Computed values

Q: What does PET-MAD-S 1.6 (machine-learned potential) give for InAlP2 (space group P-4m2) (+0.8% biaxial strain in the (001) plane)?
A: The strain energy is 0.903 meV per atom and the mean in-plane normal stress in the tension-positive convention is 0.782 GPa.

Task: estimate the rev-vdW-DF2 result for hexagonal BN (-0.8% uniaxial deformation along [11-20]).
Answer: volume 8.9 Å³/atom
Experiment gives unstrained BN (P63/mmc) a volume of 9.04 Å³/atom (diffraction).

Q: What does GGA-PBE give for Ba$_{2}$SrTi$_{3}$O$_{9}$ (space group P4mm) (-2.4% equibiaxial strain in (001))?
A: The volume is 13.1 Å³/atom.

Task: estimate the GGA-PBEsol result for AlZrCN (space group P4/mmm) (+1.5% biaxial (001) strain at constant perpendicular cell length).
Answer: lowest q = 0 optical phonon frequency ν$_{opt}$ (minus sign if imaginary) 97.21 cm⁻¹

Q: What does r²SCAN give for Al$_{4}$PAs$_{2}$Sb (space group Pmm2) (+2% equibiaxial strain in (001)) (remark: doubtful)?
A: The orientationally averaged effective hole mass (harmonic average) is 0.386 m_0.

Task: estimate the GFN1-xTB (tight binding) result for Si$_{3}$CGe$_{2}$ (space group Imm2) (+3% equibiaxial strain in (001)).
Answer: calculated bandgap 0.00 eV

Q: What does GW (G₀W₀@PBE) give for CsAlSeTe (space group Fmmm)?
A: The calculated bandgap is 3.42 eV.

Q: What does MACE-MPA-0 (machine-learned potential) give for TaWN$_{2}$ (space group Pmm2) (+1% biaxial (010) strain at constant perpendicular cell length)?
A: The strain energy is 5.954 meV per atom and the mean in-plane normal stress in the tension-positive convention is 8.864 GPa.